DFT-PBE gives vacancy-ordered double perovskite Rb2SnBr6 in Fm-3m a calculated band gap of 1.32 eV.
r2SCAN0 predicts that zirconium trisulfide in P2₁/m, no. 11 has a mean atomic volume of 21.5 Å^3/atom.
PBE0 gives indium(III) antimonide a calculated band gap of 0.85 eV. Experiment gives it a band gap of 0.18 eV (sphalerite, at Γ).
OFR2 predicts that CoGa₃ in P4₂/mnm, no. 136 has a mean atomic volume of 15.1 Å^3/atom. As measured, CoGa3 (P42/mnm) has a volume of 15.60 Å³/atom (diffraction).
HSE06 with spin-orbit coupling gives niobium pentaiodide in P1̄, no. 2 (cell and ions relaxed in r2SCAN+rVV10) a calculated Eg (direct) of 1.11 eV.
r2SCAN, Reuss's bound, as under hydrostatic pressure predicts that orthorhombic aluminum tungstate has a bulk modulus of 52 GPa.
DFT (r2SCAN) predicts that CaMn₂O₄ in Pbcm, no. 57 has a lattice constant a of 3.164 angstrom, a b of 9.946 angstrom and a length of lattice vector c of 9.672 angstrom. As measured, it has a = 3.149, b = 9.98, c = 9.66 Å (280 K, diffraction, on the paper's own axes).
B3LYP gives Fe3P in I-4 a formation enthalpy of -0.15 eV per atom. In experiments on Fe3P (I-4), the formation enthalpy is -40 kcal/mol (298 K).